{"formula": "C6H10Cl4N4Pd", "sg": "P-1, triclinic", "xc": "PET-OMat-S+D3(BJ) (machine-learned potential)", "volume [Å³ per atom]": 12.4}
{"formula": "BaMg2Si2O7", "sg": "C2/c, monoclinic", "case": "ε_[100] = +1%, uniaxial", "xc": "PET-OMAD-S (machine-learned potential)", "volume [Å³ per atom]": 13.2, "measured": "unstrained BaMg2Si2O7 (C2/c): volume = 13.19 Å³/atom (diffraction)"}
{"formula": "Sr6In2O", "sg": "Fm-3m, cubic", "case": "ε_[111] = +1%, uniaxial", "xc": "MACE-MPA-0 (machine-learned potential)", "energy relative to the unstrained cell [meV/atom]": 0.519, "uniaxial stress, positive in tension [GPa]": 0.489}
{"formula": "In3GaN3Sb", "sg": "P3m1", "case": "on the lattice of In3AlN3Sb", "xc": "r2SCAN+rVV10", "mean distance to the nearest neighbour [Å]": 2.154, "mean distance from the Ga site to its 4 nearest neighbours [Å]": 1.988}
{"formula": "Cu3Ag3In2", "sg": "R-3m", "case": "+3% biaxial strain in the (10-10) plane, other dimensions held", "xc": "DFT (r2SCAN)", "mean distance to the nearest neighbour [Å]": 2.878, "shortest distance from Cu to its first shell of neighbours [Å]": 2.878, "longest distance from Cu to its first shell of neighbours [Å]": 2.950}
{"formula": "SrMg2Sb2O8", "sg": "R-3, rhombohedral", "case": "(0001) biaxial strain, ε = +1.5%", "xc": "SCAN+rVV10", "computed band gap [eV]": 2.39}
{"formula": "GeBr3", "sg": "R-3, rhombohedral", "xc": "r2SCANh", "computed smallest direct gap [eV]": 3.875}
{"formula": "HfTaGe", "sg": "I4/mmm, tetragonal", "xc": "hybrid DFT (HSE06)", "remark": "without LO-TO splitting", "top optical phonon [cm⁻¹]": 240}
{"formula": "InWN3", "sg": "Pmc21, orthorhombic", "case": "biaxially strained by +3% in the (001) plane, cell otherwise fixed", "xc": "r2SCANh", "onset of strong absorption (10 per μm) [eV]": 2.392, "reflectance at 589 nm [%]": 35.71, "refractive index at 589 nm": 3.954, "extinction coefficient at 589 nm": 0.241, "refractive index at 193 nm": 2.109, "extinction coefficient at 193 nm": 1.922}
{"formula": "MnNi6Ga", "sg": "P-6m2, hexagonal", "xc": "DFT-PBEsol", "density of states within about 0.2 eV of the Fermi level [states/eV per atom]": 1.147, "spin polarisation near the Fermi level [%]": -26.37, "largest spin moment on one atom [μB]": 3.083}
{"formula": "WV2O6", "sg": "P42/mnm, tetragonal", "case": "ε_[100] = +0.75%, uniaxial", "xc": "DFT (r2SCAN)", "lattice constant c [Å]": 8.854, "density [g/cm³]": 6.685, "mean distance to the nearest neighbour [Å]": 1.937, "shortest distance from O to its first shell of neighbours [Å]": 1.928, "longest distance from O to its first shell of neighbours [Å]": 2.014, "mean transverse strain [%]": -0.286, "measured": "unstrained WV2O6 (trirutile, P42/mnm): a = 4.629, c = 8.912 Å (X-ray powder diffraction), density = 6.64 g/cm³ (powder, X-ray density)"}
{"formula": "ordered Ga0.5Al0.5Te", "sg": "P-6m2, hexagonal", "xc": "DFT (LDA)", "computed band gap [eV]": 0.26}
{"formula": "Mo5Ni6Al", "sg": "Immm, orthorhombic", "xc": "MACE-MPA-0 (machine-learned potential)", "bulk modulus [GPa]": 207}
{"formula": "Fe2Cr3O12", "sg": "P21/c, monoclinic", "case": "in the unit cell of Fe2Se3O12", "xc": "DFT (r2SCAN)", "lowest optical phonon at the zone centre (negative if imaginary) [cm⁻¹]": 55.60}
{"formula": "Rb4BeAsP", "sg": "P1", "xc": "r2SCAN+D3(BJ)-ATM", "remark": "doubtful: it includes the strain energy of another functional's geometry", "energy relative to the R3m order [meV/atom]": 0.181}
{"formula": "CdMoF6", "sg": "R-3, rhombohedral", "case": "(0001) biaxial strain, ε = +0.8%", "xc": "DFT (r2SCAN)", "lattice constant a [Å]": 5.262, "lattice constant c [Å]": 14.91, "density [g/cm³]": 4.491, "mean distance to the nearest neighbour [Å]": 1.994, "shortest distance from Mo to its first shell of neighbours [Å]": 1.960, "longest distance from Mo to its first shell of neighbours [Å]": 1.960}